## RhIn3 intermetallic [P42/mnm], under 2 GPa pressure
DFT-r2SCAN results
unit-cell edge length a: 6.998 Å
length of lattice vector c: 7.113 Å
density: 8.530 g/cc
average nearest-neighbour interatomic distance: 2.647 Å
minimum first-shell distance around In: 2.646 Å
longest center-to-vertex distance in the In coordination polyhedron: 2.757 Å
measured: RhIn3 (P42/mnm) at ambient pressure: a = 6.983, c = 7.111 Å (single crystal, single-crystal XRD)

## NiPdYBaO5 [P4mm], under 2.5 GPa pressure
DFT-r2SCAN results
unit-cell edge length a: 3.894 Å
length of lattice vector c: 7.500 Å
density: 6.883 g/cc
average nearest-neighbour interatomic distance: 2.087 Å
minimum first-shell distance around Ba: 2.755 Å
longest center-to-vertex distance in the Ba coordination polyhedron: 2.969 Å

## MnNi2 intermetallic [P21/m], [100] axis strained uniaxially by +1.5%
DFT-PBEsol results
unit-cell edge length a: 2.518 Å
b-axis length: 4.023 Å
length of lattice vector c: 6.539 Å
density: 8.803 g/cc
average nearest-neighbour interatomic distance: 2.454 Å
minimum first-shell distance around Ni: 2.441 Å

## ScIn3N4 (scandium indium nitride) [Pm-3m]
DFT-r2SCAN results
unit-cell edge length a: 4.630 Å
density: 7.450 g/cc
average nearest-neighbour interatomic distance: 2.315 Å

## Pd6Te5S [R32]
DFT-PBEsol results
unit-cell edge length a: 7.064 Å
length of lattice vector c: 16.83 Å
density: 8.963 g/cc
average nearest-neighbour interatomic distance: 2.687 Å

## Mn2Co2Al7 intermetallic [C2/m]
DFT-r2SCAN results
unit-cell edge length a: 6.221 Å
b-axis length: 7.709 Å
length of lattice vector c: 6.428 Å
density: 4.626 g/cc
average nearest-neighbour interatomic distance: 2.438 Å
lattice angle β of the conventional cell: 104.0 deg

## CdCu2GeSe2Te2 [Fmm2], [100] axis strained uniaxially by -1.6%
DFT-r2SCAN results
unit-cell edge length a: 8.314 Å
b-axis length: 8.492 Å
length of lattice vector c: 11.64 Å
density: 5.861 g/cc
average nearest-neighbour interatomic distance: 2.495 Å
minimum first-shell distance around Te: 2.551 Å

## NiAg2Cu4 intermetallic [R3m], under 15 GPa pressure
DFT-r2SCAN results
unit-cell edge length a: 2.595 Å
length of lattice vector c: 43.40 Å
density: 10.40 g/cc
average nearest-neighbour interatomic distance: 2.476 Å
minimum first-shell distance around Ni: 2.411 Å
longest center-to-vertex distance in the Ni coordination polyhedron: 2.627 Å

## alpha-titanium [P63/mmc], under biaxial strain of +0.5% in the (11-20) plane
DFT-r2SCAN results
unit-cell edge length a: 2.943 Å
length of lattice vector c: 4.664 Å
density: 4.567 g/cc
average nearest-neighbour interatomic distance: 2.878 Å
minimum first-shell distance around Ti: 2.878 Å
longest center-to-vertex distance in the Ti coordination polyhedron: 2.943 Å
measured: unstrained Ti (α, P63/mmc): a = 2.95 Å (298 K); unstrained Ti (α, hcp, P63/mmc): density 4.507 g/cm³

## thortveitite (Sc2Si2O7) [C2/m], at 10 GPa
DFT-HSE06 results
unit-cell edge length a: 6.416 Å
b-axis length: 8.310 Å
length of lattice vector c: 4.614 Å
density: 3.564 g/cc
average nearest-neighbour interatomic distance: 1.689 Å
minimum first-shell distance around Si: 1.598 Å
measured: Sc2Si2O7 (C2/m): a = 6.505, b = 8.501, c = 4.68 Å (295 K, powder X-ray diffraction, on the paper's own axes); Sc2Si2O7 (thortveitite, C2/m) at ambient pressure: density 3.3 g/cm³

## Hf3Mn2Pd intermetallic [P4/mmm]
DFT-r2SCAN results
unit-cell edge length a: 3.189 Å
length of lattice vector c: 9.596 Å
density: 12.79 g/cc
average nearest-neighbour interatomic distance: 2.715 Å
minimum first-shell distance around Hf: 2.663 Å
longest center-to-vertex distance in the Hf coordination polyhedron: 3.189 Å

## BaTi2AlO6 (barium titanium aluminum oxide) [Cm], [001] axis strained uniaxially by -2%
DFT-r2SCAN results
unit-cell edge length a: 9.132 Å
b-axis length: 5.649 Å
length of lattice vector c: 5.205 Å
density: 5.345 g/cc
average nearest-neighbour interatomic distance: 1.966 Å
minimum first-shell distance around Ba: 2.414 Å

## CrPt [P4/mmm], -3% uniaxial strain along [001]
DFT-PBEsol results
unit-cell edge length a: 2.681 Å
length of lattice vector c: 3.704 Å
density: 15.42 g/cc
average nearest-neighbour interatomic distance: 2.650 Å
minimum first-shell distance around Pt: 2.650 Å
longest center-to-vertex distance in the Pt coordination polyhedron: 2.681 Å

## In2B2NAs3 [Amm2], under 6 GPa pressure
DFT-r2SCAN results
unit-cell edge length a: 2.741 Å
b-axis length: 7.143 Å
length of lattice vector c: 13.40 Å
density: 6.202 g/cc
average nearest-neighbour interatomic distance: 2.020 Å
minimum first-shell distance around N: 1.491 Å

## C3H9ClPb [P21/m], under 4 GPa pressure
HSE06+D3 results
unit-cell edge length a: 5.811 Å
b-axis length: 7.414 Å
length of lattice vector c: 6.060 Å
density: 3.666 g/cc
average nearest-neighbour interatomic distance: 1.265 Å

## C18H14O2Se2 [P-1], under biaxial strain of -1.5% in the (001) plane
HSE06+D3 results
unit-cell edge length a: 3.888 Å
b-axis length: 9.942 Å
length of lattice vector c: 10.99 Å
density: 1.788 g/cc
average nearest-neighbour interatomic distance: 1.172 Å
minimum first-shell distance around C: 1.083 Å

## C5H4Br2OS2 [C2/c], under 4 GPa pressure
r2SCAN+D3(BJ) results
unit-cell edge length a: 14.19 Å
b-axis length: 7.628 Å
length of lattice vector c: 6.674 Å
density: 2.900 g/cc
average nearest-neighbour interatomic distance: 1.359 Å
minimum first-shell distance around S: 1.726 Å
measured: C5H4Br2OS2 (C2/c): a = 14.903, b = 7.88, c = 7.401 Å (single crystal, 100 K, single-crystal diffraction, on the paper's own axes)

## Sc2Pd2Pb intermetallic [P4/mbm], under biaxial strain of +3% in the (110) plane
DFT-r2SCAN results
unit-cell edge length a: 7.661 Å
length of lattice vector c: 3.420 Å
density: 8.453 g/cc
average nearest-neighbour interatomic distance: 2.821 Å
minimum first-shell distance around Pb: 2.964 Å
longest center-to-vertex distance in the Pb coordination polyhedron: 3.420 Å

## C12H10Cl2HgN2O4 [P-1], under biaxial strain of -1.5% in the (001) plane
HSE06+D3 results
unit-cell edge length a: 3.798 Å
b-axis length: 6.270 Å
length of lattice vector c: 14.90 Å
density: 2.491 g/cc
average nearest-neighbour interatomic distance: 1.258 Å
minimum first-shell distance around Hg: 2.417 Å
measured: C12H10Cl2HgN2O4 (P-1): a = 3.83, b = 6.563, c = 14.583 Å (single crystal, 298 K, single-crystal X-ray diffraction, on the paper's own axes)

## CS14 [R-3m], under 1.5 GPa pressure
HSE06+D3 results
unit-cell edge length a: 10.54 Å
length of lattice vector c: 11.21 Å
density: 2.128 g/cc
average nearest-neighbour interatomic distance: 1.934 Å
minimum first-shell distance around C: 1.541 Å
longest center-to-vertex distance in the C coordination polyhedron: 1.541 Å
measured: CS14 (R-3m) at ambient pressure: a = 10.668, c = 11.551 Å (diffraction)

## Fe4Al3 intermetallic [I4/mmm]
DFT-PBEsol results
unit-cell edge length a: 2.942 Å
length of lattice vector c: 19.67 Å
density: 5.938 g/cc
average nearest-neighbour interatomic distance: 2.458 Å

## In8Ge3 (indium germanide) [C2/m]
DFT-r2SCAN results
remark: doubtful: the k-mesh, or the interpolation on it, may be too coarse
unit-cell edge length a: 9.972 Å
b-axis length: 4.759 Å
length of lattice vector c: 11.68 Å
lattice angle β of the conventional cell: 105.0 deg

## C10H12N2 [P21/c]
r2SCAN+D3(BJ) results
unit-cell edge length a: 5.013 Å
b-axis length: 7.277 Å
length of lattice vector c: 11.17 Å
density: 1.314 g/cc
average nearest-neighbour interatomic distance: 1.095 Å
lattice angle β of the conventional cell: 96.78 deg

## NiPt3O8 (nickel platinum oxide) [P-3m1]
r2SCAN+rVV10 results
unit-cell edge length a: 6.095 Å
length of lattice vector c: 4.108 Å
density: 9.698 g/cc
average nearest-neighbour interatomic distance: 1.956 Å
minimum first-shell distance around Ni: 1.912 Å
longest center-to-vertex distance in the Ni coordination polyhedron: 1.912 Å